Simulation summary

- tetragonal SnAl₂MgN₄ in P4̄2₁c: HSE06 calculated band-gap energy 3.06 eV
- tetragonal RhBe₇Hg₃₂Se₄₀ in P4̄: r2SCAN+rVV10 calculated band-gap energy 0.00 eV
- trigonal AlZn₂CsTe₄ in P3₂21: HSE06+D3 calculated band-gap energy 2.11 eV
- orthorhombic ZnK₂Se₂ in Ibam: HSE06 calculated band-gap energy 3.30 eV [experiment: band gap = 3.4 eV (powder, diffuse reflectance)]
- triclinic AlPdF₆ in P1̄: r2SCAN calculated band-gap energy 1.13 eV
- cubic MnSr₂GeO₆ in Fm3̄m: HSE06 calculated band-gap energy 1.63 eV
- orthorhombic WSr₃N₄ in Pmn2₁: r2SCANh calculated band-gap energy 3.09 eV
- parakeldyshite (Na2ZrSi2O7) in P-1: HSE06 calculated band-gap energy 6.51 eV